compound & space group & system & method & remark & result & observed \\
\hline
PdAg2ZnAl4 & Amm2 & +1.6% biaxial strain in the (010) plane & PET-MAD-S 1.6 (machine-learned potential) & - & cell volume per atom 16.1 Å^3/atom & - \\
SnPbSTe & Pmm2 & - & DFT-PBE & without LO-TO splitting & maximum zone-center phonon frequency (no LO-TO splitting) 176 cm-1 & - \\
CoCd4O5 & C2/m & - & DFT (r2SCAN) & - & largest local magnetic moment (spin contribution) 2.690 Bohr magnetons & - \\
Ga4TeSeS2 & Fmm2 & - & DFT (r2SCAN) & - & ρ 4.632 g/cc; average distance from each atom to its closest neighbor 2.531 Å; a 6.249 Å; lattice constant b 10.94 Å; cell parameter along the c axis 11.53 Å; average distance from the Ga site to its first coordination shell 3.029 Å & - \\
diiron trioxide & R-3c & uniaxial [0001] strain of -2% & DFT-PBE & - & density of states within about 0.2 eV of the Fermi energy 0.791 states/eV per atom; spin polarization near EF -98.98 %; largest local magnetic moment (spin contribution) 0.943 Bohr magnetons; energy relative to the unstrained structure 2.525 meV per atom; uniaxial stress (tension positive) -4.513 GPa & unstrained Fe2O3 (hematite, R-3c): ordered moment = 4.9 μB (for Fe, bulk) \\
indium gallium zinc oxide & R3m & - & DFT (LDA) & - & directionally averaged hole effective mass (harmonic mean) 1.043 m_e & - \\
WSiC2 & Pmn2_1 & +1.5% equibiaxial strain in (010) & DFT-PBEsol & - & distance from C to its farthest first-shell neighbor 2.106 Å; perpendicular strain ε⊥ along the (010) normal -1.324 % & - \\
Y2CoCrO6 & P21/c & - & DFT (r2SCAN) & - & largest local magnetic moment (spin contribution) 2.810 Bohr magnetons & - \\
Al5GaSb6 & Pm & - & PET-MAD-S 1.6+D3(BJ) (machine-learned potential) & - & formation energy per atom -0.22 eV atom⁻¹ & - \\
MnPtGa & P63/mmc & - & optB86b-vdW & - & density of states within about 0.2 eV of the Fermi energy 0.596 states/eV per atom; spin polarization near EF -31.51 %; largest local magnetic moment (spin contribution) 3.298 Bohr magnetons & - \\
delafossite TaAgN2 & R-3m & +1% equibiaxial strain in (11-20) & DFT (r2SCAN) & - & directionally averaged hole effective mass (harmonic mean) 0.351 m_e; energy relative to the unstrained structure 3.424 meV per atom; mean biaxial stress (tension positive) 4.248 GPa & - \\
TlInNSb & P3m1 & - & DFT-PBE & doubtful & average Fermi velocity 5.966 10⁵ m/s & - \\
CdMg3O4 & Pm-3m & +1% equibiaxial strain in (001) & HSE06@PBE & - & calculated band gap 2.55 eV & - \\
Al2GaP3 & I-4m2 & -2% equibiaxial strain in (100) & rSCAN & - & calculated band gap 1.61 eV & - \\
GeSiS2Se2 & C2 & +0.5% uniaxial strain along [001] & DFT (LDA) & - & electron band mass 0.49 m_e & - \\
SnSiO4 & I4_1md & -1.2% equibiaxial strain in (001) & DFT (r2SCAN) & - & cell volume per atom 9.8 Å^3/atom & - \\
Ga3P2As & P3m1 & - & rSCAN & - & directionally averaged hole effective mass (harmonic mean) 0.189 m_e & - \\
Y2ScAlO6 & P-6m2 & +1% biaxial strain in the (0001) plane & MACE-MPA-0 (machine-learned potential) & - & cell volume per atom 13.1 Å^3/atom & - \\
Zn4CdS3Se2 & R3m & - & hybrid DFT (HSE06) & - & calculated lowest direct band-gap energy E_dir 2.385 eV & - \\
Fe2CrBAs & Cmcm & - & DFT-PBE & - & a 3.149 Å; lattice constant b 9.391 Å; cell parameter along the c axis 7.795 Å & - \\
Cd4SeTe3 & P3m1 & - & SCAN & - & formation energy per atom -0.52 eV atom⁻¹ & - \\
MoTaS4 & - & atomically thin sheet & DFT-PBEsol & - & average distance from each atom to its closest neighbor 2.413 Å; thickness between the outermost atoms 3.110 Å; a 3.232 Å; lattice constant b 5.604 Å; mean distance between the sulfur site and the 3 closest atoms 2.423 Å & - \\
Ba4BiSb & Cmmm & - & DFT-PBEsol & - & density of states within about 0.4 eV of the Fermi energy 0.554 states/eV per atom; energy relative to the ordered I4mm structure 0.128 meV per atom & - \\
GeSc2S2Te2 & - & atomically thin sheet, isotropic in-plane strain of +2% & DFT (LDA) & doubtful & E_vac − EF 5.53 eV & - \\
HfPb5C3Ge3 & P3m1 & at 8 GPa & r2SCAN+rVV10 & - & calculated band gap 0.00 eV & - \\
FeLaTe3 & Pm-3m & - & DFT-PBE & - & cell volume per atom 28.6 Å^3/atom & - \\
Al2InScO6 & R3 & -1% equibiaxial strain in (11-20) & TPSS & - & calculated band gap 3.61 eV & - \\
Pb2F3Cl & R3m & - & DFT-PBEsol & - & static relative permittivity 21.6 & - \\
huanzalaite (magnesium wolframate) & - & -2% equibiaxial strain in (010) & DFT (r2SCAN) & - & calculated lowest direct band-gap energy E_dir 3.716 eV & unstrained MgWO4 (wolframite, monoclinic, P2/c): band gap = 4.06 eV \\
Pt7Ga & Fm-3m & - & AM05 & - & cell volume per atom 14.8 Å^3/atom & - \\
Mn2AuZn & P4/mmm & - & WC & not the ground state & total magnetic moment per atom 1.92 μB per atom & - \\
NiAuPtFe & Pmmm & lattice fixed to that of FePtPdNi & DFT-PBE & - & total magnetic moment per atom 1.04 μB per atom & - \\